First-principles data

Crystal, Symmetry, System, expt., Functional, Remark, Result
Ni4SiGe3, Pm, "+3% biaxial strain in the (010) plane, other dimensions held", -, GGA-PBE, doubtful, E_strain 20.91 meV per atom
ordered Ge0.5Si0.5S2, P-4m2, -, -, LDA, doubtful, hole effective mass (harmonic mean over directions) 0.957 m_e
β-TaNO, -, -, "a = 4.968, b = 5.037, c = 5.185 Å (powder, on the paper's own axes)", LDA, -, lattice parameter a 4.929 Å; unit-cell parameter b 5.004 Å; cell length c 5.150 Å; crystallographic density Dx 11.20 g/cc; ⟨dNN⟩ 2.014 Å; interaxial angle β in the conventional cell 99.87 deg
Hf2Au2Rb2PN3, Fmm2, -, -, vdW-DF-cx, -, calculated bandgap energy 0.87 eV
ordered W0.5Mo0.5O3, P21, "(001) biaxial strain, ε∥ = +2%, ε⊥ = 0", -, PBE0@PBE, -, calculated smallest direct gap 3.478 eV
ordered HgSe0.5Te0.5, P-4m2, under uniaxial strain of -1.5% in the [001] direction, -, GGA-PBE, without LO-TO splitting, ω_max(Γ) 138 1/cm
ordered Hf0.5Zr0.5O2, Pc, "(100) biaxial strain, ε∥ = +2%, ε⊥ = 0", -, r²SCAN, -, hole effective mass (harmonic mean over directions) 2.774 m_e
InSb, -, "(111) biaxial strain, ε = +2%", "unstrained InSb (zincblende, F-43m): highest zone-centre phonon = 179.6 cm⁻¹ (300 K, polarized micro-Raman)", GGA-PBE, without LO-TO splitting, ω_max(Γ) 163 1/cm
ordered Sn0.5Ge0.5Se, P4mm, -, -, GGA-PBE, doubtful: it includes the strain energy of another functional's geometry, formation energy per atom -0.14 eV per atom
Ti3NbHf2C6, C2/m, "(001) biaxial strain, ε = -3.6%", -, GGA-PBE, -, density of states N(E) averaged over approximately EF ± 0.4 eV 0.209 states/eV per atom; E_strain 60.68 meV per atom; mean in-plane stress σ∥ (positive = tensile) -25.26 GPa
InAgLi2, F-43m, -, -, LDA, -, density of states N(E) averaged over approximately EF ± 0.2 eV 0.308 states/eV per atom; average Fermi velocity 10.56 10⁵ m/s; modulus of rigidity (Hill average) 23.48 GPa; Hill-averaged Young's modulus 62.18 GPa; stiffness matrix element C11 70.20 GPa; stiffness matrix element C12 53.15 GPa
Cu2CoSnS4, Fmm2, +2% uniaxial strain along [010], -, LDA, -, calculated bandgap energy 0.00 eV
Zn2SeTe, P-4m2, +0.5% biaxial strain in the (100) plane, "unstrained ZnSe0.5Te0.5 (alloy, F-43m): band gap = 2.3 eV", RPBE, -, calculated smallest direct gap 0.862 eV
LiMn2O3, C2/c, +3% biaxial strain in the (100) plane, -, r2SCAN+rVV10, not the ground state, average volume per atom 9.6 Å³/atom
ordered Hf0.5Ti0.5Si, Pmc21, "(001) biaxial strain, ε = +1.5%", -, PET-OMat-S (machine-learned potential), -, E_strain 5.802 meV per atom; mean in-plane stress σ∥ (positive = tensile) 3.799 GPa
Zn3Hg2SeTe4, Imm2, "(001) biaxial strain, ε = -3%", -, LDA, -, calculated bandgap energy 0.00 eV
ordered Ga0.5Al0.5N, P3m1, "(0001) biaxial strain, ε = -2%", -, GGA-PBE, -, calculated smallest direct gap 2.615 eV
Co2FeSi6, P-3m1, under uniaxial strain of +1% in the [0001] direction, -, PET-OMat-S (machine-learned potential), -, E_strain 0.664 meV per atom; tension-positive uniaxial stress 1.558 GPa
AlGa2P2Sb, Imm2, "(001) biaxial strain, ε∥ = -2.25%, ε⊥ = 0", -, GGA-PBEsol, -, CBM effective mass 0.23 m_e
GeAs2STe3, Imm2, using the GeSb2STe3 cell parameters, -, GGA-PBE, -, ⟨dNN⟩ 2.555 Å; first-shell ⟨d⟩ at the As site 2.935 Å
orthorhombic AlAgO2, -, "(010) biaxial strain, ε = -2.4%", -, GGA-PBEsol, -, E_strain 6.516 meV per atom; mean in-plane stress σ∥ (positive = tensile) -3.275 GPa
ordered AlAs0.5Sb0.5, Ima2, -, -, GGA-PBEsol, -, hole effective mass (harmonic mean over directions) 0.201 m_e; E − E(P-4m2 ordering) 3.361 meV per atom
K2ClBr, R-3m, -0.8% biaxial strain in the (0001) plane, -, GGA-PBEsol, -, calculated bandgap energy 4.33 eV
NiSi2, Fm-3m, -, -, PET-MAD-S 1.6 (machine-learned potential), -, incompressibility 167 GPa